TiMnCsOF5 (Imma, No. 74) | r²SCAN+U | highest magnetic moment on any atom: 4.22 μB | magnetic polarization J: 0.00 T | energy by which FM order is favored over the best competing order: -7 meV per magnetic atom
SrNi2(PO4)2·2H2O (C2/m, No. 12) | r²SCAN+U+rVV10 | highest magnetic moment on any atom: 1.72 μB | magnetic polarization J: 0.00 T | energy by which FM order is favored over the best competing order: -1 meV per magnetic atom
Be11Ni2Ti5 (R-3m, No. 166) | r²SCAN | highest magnetic moment on any atom: 0.76 μB | magnetic polarization J: 0.28 T | absolute spin polarisation at the Fermi level: 25 % | energy by which FM order is favored over the best competing order: 80 meV per magnetic atom
Al3Hf5 (P63/mcm, No. 193) | r²SCAN (remark: the magnetic order is undecided) | highest magnetic moment on any atom: 0.11 μB | magnetic polarization J: 0.04 T | absolute spin polarisation at the Fermi level: 4 % | energy by which FM order is favored over the best competing order: 2 meV per magnetic atom
PbFeO3 (Pm-3m) | r²SCAN (remark: the magnetic order is undecided) | highest magnetic moment on any atom: 3.22 μB | magnetic polarization J: 0.81 T | absolute spin polarisation at the Fermi level: 44 % | energy by which FM order is favored over the best competing order: 2 meV per magnetic atom; vs experiment: PbFeO3 (charge-ordered orthorhombic perovskite superstructure, Cmcm): ordered moment = 3.8 μB (for Fe, 2 K, neutron powder diffraction)
Fe3VTa2 (P63/mmc, No. 194) | r²SCAN | highest magnetic moment on any atom: 2.33 μB | magnetic polarization J: 0.00 T | absolute spin polarisation at the Fermi level: 0.0 % | energy by which FM order is favored over the best competing order: -41 meV per magnetic atom
NbScPr2As2 (P-4m2, No. 115) | r²SCAN (remark: 4f moments left out; the magnetic order is undecided) | highest magnetic moment on any atom: 0.20 μB | magnetic polarization J: 0.10 T | absolute spin polarisation at the Fermi level: 11 % | energy by which FM order is favored over the best competing order: 2 meV per magnetic atom
CoNi2Se3 (P63/mcm, No. 193) | r²SCAN+rVV10 | highest magnetic moment on any atom: 2.07 μB | magnetic polarization J: 0.08 T | absolute spin polarisation at the Fermi level: 13 %
FeCs2O3 (Cmcm, No. 63) | r²SCAN+U | highest magnetic moment on any atom: 3.17 μB | magnetic polarization J: 0.00 T | energy by which FM order is favored over the best competing order: -99 meV per magnetic atom
PdMnAg2F6 (P21/c, No. 14) | r²SCAN+U | highest magnetic moment on any atom: 4.15 μB | magnetic polarization J: 0.26 T | energy by which FM order is favored over the best competing order: 38 meV per magnetic atom
Co4Fe3Cr5S16 (P2) | r²SCAN | highest magnetic moment on any atom: 3.70 μB | magnetic polarization J: 0.29 T | absolute spin polarisation at the Fermi level: 6 % | energy by which FM order is favored over the best competing order: -90 meV per magnetic atom
V2O3 (C2/c, No. 15) | r²SCAN+U | highest magnetic moment on any atom: 1.46 μB | magnetic polarization J: 0.00 T | energy by which FM order is favored over the best competing order: -22 meV per magnetic atom; vs experiment: ordered moment = 1.2 μB (for V, neutron diffraction)
OsAgF6 (P42/mcm, No. 132) | r²SCAN (remark: the magnetic order is undecided) | highest magnetic moment on any atom: 1.41 μB | magnetic polarization J: 0.31 T | energy by which FM order is favored over the best competing order: 0.0 meV per magnetic atom
Fe2NaK3O8 (P-3m1, No. 164) | r²SCAN+U | highest magnetic moment on any atom: 1.41 μB | magnetic polarization J: 0.00 T | energy by which FM order is favored over the best competing order: -1 meV per magnetic atom
RuCoF8 (C2/m, No. 12) | r²SCAN | highest magnetic moment on any atom: 1.68 μB | magnetic polarization J: 0.46 T
FeTlBr3 (Pnma, No. 62) | r²SCAN+rVV10 | highest magnetic moment on any atom: 3.51 μB | magnetic polarization J: 0.00 T | energy by which FM order is favored over the best competing order: -3 meV per magnetic atom